{"compound": "ZrTi3N4", "space_group": "Pm-3m", "system": "-2% uniaxial strain along [001]", "method": "PBEsol", "density of states within about 0.2 eV of the Fermi level [states/eV per atom]": 0.405, "energy relative to the unstrained cell [meV/atom]": 6.441, "uniaxial stress, positive in tension [GPa]": -11.42}
{"compound": "KLaHf2O6", "space_group": "No. 225", "method": "r2SCAN", "shear modulus (Hill average) [GPa]": 102.8, "Young's modulus (Hill average) [GPa]": 259.2, "elastic constant C11 [GPa]": 373.5, "elastic constant C12 [GPa]": 83.62, "elastic constant C44 [GPa]": 81.52}
{"compound": "ZnCdW2O8", "space_group": "No. 3", "system": "uniaxially strained by +0.8% along [100]", "method": "r2SCAN", "mean electron effective mass [electron masses]": 1.96}
{"compound": "Pt4GeSi3", "space_group": "Pm", "system": "-1% biaxial strain in the (001) plane", "method": "PET-OMAD-S (machine-learned potential)", "energy relative to the unstrained cell [meV/atom]": 2.447, "mean in-plane stress, positive in tension [GPa]": -2.617}
{"compound": "L11 PtAg", "space_group": "No. 166", "method": "TPSS", "density of states within about 0.2 eV of the Fermi level [states/eV per atom]": 0.405, "mean Fermi velocity [10⁵ m/s]": 8.372, "energy relative to the P63/mmc structure [meV/atom]": -9.68}
{"compound": "W2MoO9", "space_group": "No. 65", "method": "r2SCAN", "remark": "doubtful: it includes the strain energy of another functional's geometry", "formation energy [eV per atom]": -2.15}
{"compound": "Ga2Al2P3As", "space_group": "No. 6", "method": "PBE0@PBE", "calculated band gap [eV]": 2.61}
{"compound": "strontium digallide", "space_group": "No. 191", "system": "uniaxially strained by -4.5% along [1-100], zero transverse strain", "method": "r2SCAN", "mean distance to the nearest neighbour [Å]": 2.724, "shortest distance from Ga to its first shell of neighbours [Å]": 2.405, "longest distance from Ga to its first shell of neighbours [Å]": 2.445}
{"compound": "rhombohedral K2Sn2O3", "method": "PBE", "formation energy [eV per atom]": -1.45}
{"compound": "AuCuSnBi", "space_group": "No. 10", "method": "MACE-MPA-0 (machine-learned potential)", "shear modulus (Hill average) [GPa]": 18.91, "Young's modulus (Hill average) [GPa]": 51.85, "Poisson's ratio (Hill average)": 0.371, "longitudinal speed of sound in a polycrystal [km/s]": 2.938, "transverse speed of sound in a polycrystal [km/s]": 1.331, "elastic Debye temperature [K]": 157.4}
{"compound": "Al3P2As", "space_group": "No. 156", "system": "in the Ga3P2As lattice", "method": "PBEsol", "mean distance to the nearest neighbour [Å]": 2.371, "mean distance from the Al site to its 4 nearest neighbours [Å]": 2.387}
{"compound": "ScSb3Se4Te2", "space_group": "No. 160", "system": "uniaxially strained by +2% along [0001], zero transverse strain", "method": "PBE+D3(BJ)", "mean distance to the nearest neighbour [Å]": 2.855, "shortest distance from Sc to its first shell of neighbours [Å]": 2.671, "longest distance from Sc to its first shell of neighbours [Å]": 2.851}
{"compound": "CoAgAlAs", "space_group": "No. 6", "method": "PET-OMat-S (machine-learned potential)", "formation energy [eV per atom]": -0.05}
{"compound": "Ga2BP3", "space_group": "Imm2", "system": "at 5 GPa", "method": "r2SCAN", "mean electron effective mass [electron masses]": 0.33}
{"compound": "Sn5Si9", "space_group": "R3m", "system": "+2.4% uniaxial strain along [11-20]", "method": "PET-OMAD-S (machine-learned potential)", "volume [Å³ per atom]": 25.0}
{"compound": "D03-ordered triiron aluminide", "method": "PBE", "density of states within about 0.2 eV of the Fermi level [states/eV per atom]": 0.891, "mean Fermi velocity [10⁵ m/s]": 2.528, "spin polarisation near the Fermi level [%]": -50.64, "largest spin moment on one atom [μB]": 2.370, "expt.": "ordered moment 1.46 μB (D03, for Fe, Fe1 site)"}
{"compound": "Na7LiB4O10", "space_group": "No. 1", "system": "+2% biaxial (001) strain at constant perpendicular cell length", "method": "PBE", "mean distance to the nearest neighbour [Å]": 1.715, "shortest distance from Li to its first shell of neighbours [Å]": 2.015, "longest distance from Li to its first shell of neighbours [Å]": 2.746}
{"compound": "A15 Mo3Si", "space_group": "Pm-3n", "method": "MACE-MPA-0 (machine-learned potential)", "formation energy [eV per atom]": -0.32, "expt.": "formation enthalpy -122 kJ/mol (molten-electrolyte EMF)"}
{"compound": "TiVP4O14", "space_group": "No. 1", "system": "+2% biaxial (001) strain at constant perpendicular cell length", "method": "PBE", "net magnetic moment [μB per atom]": 0.05}
{"compound": "ZrPtSe4", "system": "atomically thin sheet", "method": "HSE06", "electron affinity [eV]": 4.80}
{"compound": "In2GaAlSb4", "space_group": "No. 25", "method": "PBE", "remark": "doubtful: it includes the strain energy of another functional's geometry", "formation energy [eV per atom]": -0.14}
{"compound": "TiTaB2", "space_group": "R-3m", "method": "MACE-MPA-0 (machine-learned potential)", "volume [Å³ per atom]": 11.8}
{"compound": "HfZr2WC4", "space_group": "No. 8", "method": "PBEsol", "lattice constant a [Å]": 10.70, "lattice constant b [Å]": 3.218, "lattice constant c [Å]": 5.573, "density [g/cm³]": 10.42, "mean distance to the nearest neighbour [Å]": 2.238, "β of the conventional cell [°]": 100.1}
{"compound": "HfZrV2O8", "space_group": "No. 21", "method": "PBEsol", "largest spin moment on one atom [μB]": 0.843}
{"compound": "Lu3PbS4", "space_group": "No. 221", "system": "in the Lu3ScS4 lattice", "method": "PBE", "density of states within about 0.2 eV of the Fermi level [states/eV per atom]": 0.369}
{"compound": "MnCoNi6", "space_group": "No. 123", "method": "r2SCAN", "net magnetic moment [μB per atom]": 1.27}
{"compound": "HfZrTaN3", "space_group": "No. 156", "method": "PBEsol", "formation energy [eV per atom]": -1.69}
{"compound": "SnPtTe4", "system": "atomically thin sheet", "method": "HSE06", "calculated smallest direct gap [eV]": 0.943}
{"compound": "Sn2GeSi3N8", "space_group": "Pm", "system": "-1% biaxial strain in the (001) plane", "method": "PBE0@PBE", "calculated band gap [eV]": 3.98}
{"compound": "titanium monosilicide", "space_group": "No. 65", "system": "under +1.12% shear between [010] and [001]", "method": "PW91", "density of states within about 0.2 eV of the Fermi level [states/eV per atom]": 0.594, "mean Fermi velocity [10⁵ m/s]": 4.256, "energy relative to the unstrained cell [meV/atom]": -0.064, "shear stress [GPa]": -0.085}
{"compound": "Co10Pt5Ni", "space_group": "No. 6", "method": "r2SCAN+rVV10", "density of states within about 0.4 eV of the Fermi level [states/eV per atom]": 0.695, "spin polarisation near the Fermi level [%]": -60.84, "largest spin moment on one atom [μB]": 2.107}
{"compound": "AgPd2AuIn2", "space_group": "P3m1", "method": "PBEsol", "density of states within about 0.2 eV of the Fermi level [states/eV per atom]": 0.388}